Simulation summary

Q: What does LDA give for rhombohedral ZnIrF6 (space group R-3) (remark: doubtful: the smearing may have much effect on the result)?
A: The max. atomic spin moment ms is 0.554 μ_B.

Task: estimate the HLE16 result for rhombohedral CoB2PbO6 (space group R-3).
Answer: max. atomic spin moment ms 2.660 μ_B

Q: What does PBEsol give for tetragonal Fr2CuCl5 (space group P4/mmm) (remark: doubtful: the k-mesh, or the interpolation on it, may be too coarse)?
A: The max. atomic spin moment ms is 0.287 μ_B.

Q: What does MGGAC give for trigonal Pr2O2S (space group P-3m1) (+1.5% equibiaxial strain in (11-20))?
A: The max. atomic spin moment ms is 1.856 μ_B.

Task: estimate the LDA (VWN) result for cubic Cr2AgS4 (space group Fd-3m) (moments aligned in the same direction).
Answer: max. atomic spin moment ms 2.511 μ_B

Task: estimate the PBE+U result for rhombohedral CuMn2Co3O8 (space group R-3m).
Answer: max. atomic spin moment ms 4.450 μ_B

Q: What does SCAN+rVV10 give for cubic RbFeCl3 (space group Pm-3m) (uniaxial strain ε = +0.75% along [001])?
A: The max. atomic spin moment ms is 3.494 μ_B.
In the lab, unstrained RbFeCl3 (P63/mmc) shows an ordered moment of 2 μB (for Fe, 1.6 K, neutron powder diffraction).

Task: estimate the r²SCAN result for rhombohedral Mn3WO6 (space group R-3) (uniaxial strain ε = -1% along [11-20]) (remark: not the ground state).
Answer: max. atomic spin moment ms 4.493 μ_B, ΔE vs. the undeformed cell 0.526 meV atom⁻¹ and uniaxial stress (+ tensile, − compressive) -1.313 GPa
Experimentally, unstrained Mn3WO6 (Ni3TeO6-type, R3) has an ordered moment of 4.2 μB (for Mn, 5 K, neutron powder diffraction).

Task: estimate the AM05 result for orthorhombic CaMn2O5 (space group Pmmn) (+3% [001] uniaxial strain, lateral dimensions fixed).
Answer: max. atomic spin moment ms 2.431 μ_B

Q: What does r²SCAN give for tetragonal Ba2RuNbO6 (space group P4/mmm) (ordered P4/mmm structure with 67% unlike-atom pairs)?
A: The max. atomic spin moment ms is 0.759 μ_B and the energy relative to the Fm-3m ordering is 11.48 meV atom⁻¹.

Task: estimate the MS-B86bl result for Cu2MnGa (space group Fm-3m) (spins parallel).
Answer: max. atomic spin moment ms 3.882 μ_B

Q: What does HSE06 give for ilmenite NiTiO3 (space group R-3) (R-3 order with 25% unlike pairs)?
A: The max. atomic spin moment ms is 1.713 μ_B.
Measurements on NiTiO3 (ilmenite, R-3) find an ordered moment of 2.25 μB (for Ni).

Q: What does PBEsol give for hexagonal U3O8 (space group P-62m)?
A: The max. atomic spin moment ms is 0.565 μ_B.

Task: estimate the TM result for orthorhombic CrFI2 (space group Immm).
Answer: max. atomic spin moment ms 2.919 μ_B

Q: What does PBEsol give for Ag2Cr2SnS6 (space group C2/m) (C2/m order with 67% unlike pairs)?
A: The max. atomic spin moment ms is 2.795 μ_B.

Task: estimate the HSE06 result for monoclinic C14H24N2NiO15P4 (space group C2/c) (+1% equibiaxial strain in (001)).
Answer: max. atomic spin moment ms 1.742 μ_B

Q: What does r²SCAN+rVV10 give for monoclinic Na6CrFeSi2C2O14 (space group Pm) (remark: not the ground state)?
A: The max. atomic spin moment ms is 4.015 μ_B.

Task: estimate the r²SCAN result for triclinic Ca2AlCrF10 (space group P-1) (P = 3 GPa).
Answer: max. atomic spin moment ms 2.839 μ_B

Task: estimate the HSE06 result for rhombohedral TiVO3 (space group R3c) (remark: not the ground state).
Answer: max. atomic spin moment ms 2.408 μ_B

Task: estimate the MS2 result for CsRbVF2Br4 (space group I-4m2).
Answer: max. atomic spin moment ms 0.947 μ_B

Q: What does PBE+U give for CaInNiO4 (space group P212121)?
A: The max. atomic spin moment ms is 2.020 μ_B.

Q: What does HSE06+D3(BJ) give for triclinic C12H12Br2Cl2CuN2 (space group P-1)?
A: The max. atomic spin moment ms is 0.617 μ_B.

Q: What does HSE06 give for rhombohedral SbNiF6 (space group R-3) (P = 4.5 GPa)?
A: The max. atomic spin moment ms is 1.738 μ_B.

Task: estimate the r²SCAN result for Ba3Ni2Ge4O14 (space group C2).
Answer: max. atomic spin moment ms 1.800 μ_B

Task: estimate the PBEsol+SOC result for tetragonal K2BaIrO4 (space group I-4m2).
Answer: max. atomic spin moment ms 1.395 μ_B and highest atom-resolved orbital moment mL in absolute value 0.076 μ_B

Q: What does HSE06 give for tetragonal Tl2MnSnTe4 (space group I-42m) (+2% equibiaxial strain in (001))?
A: The max. atomic spin moment ms is 4.482 μ_B.

Q: What does PBEsol give for monoclinic NaCuMnSe2 (space group Cm) (+1.6% equibiaxial strain in (001))?
A: The max. atomic spin moment ms is 3.850 μ_B, the ΔE vs. the undeformed cell is 2.985 meV atom⁻¹ and the average of the two in-plane principal stresses (tension taken as positive) is 1.525 GPa.

Q: What does r²SCAN+rVV10 give for rhombohedral Na2OsCl6 (space group R-3) (-1% equibiaxial strain in (0001))?
A: The max. atomic spin moment ms is 1.339 μ_B, the ΔE vs. the undeformed cell is 0.681 meV atom⁻¹ and the average of the two in-plane principal stresses (tension taken as positive) is -0.480 GPa.

Q: What does r²SCAN give for rhodochrosite (MnCO3) (space group R-3c) (-2% uniaxial strain along [0001])?
A: The max. atomic spin moment ms is 4.560 μ_B, the ΔE vs. the undeformed cell is 1.159 meV atom⁻¹ and the uniaxial stress (+ tensile, − compressive) is -1.968 GPa.
As measured, unstrained MnCO3 (calcite, R-3c) has an ordered moment of 5 μB (for Mn).

Q: What does HISS give for monoclinic OsS2Br12 (space group C2/m) (P = 1 GPa)?
A: The max. atomic spin moment ms is 1.480 μ_B.

Q: What does MGGAC give for tetragonal KGdTe4 (space group P4/nbm)?
A: The max. atomic spin moment ms is 6.843 μ_B.

Task: estimate the r²SCAN result for monoclinic Ag3VF7 (space group Cm) (cell parameters taken from Ag3MnF7).
Answer: max. atomic spin moment ms 0.868 μ_B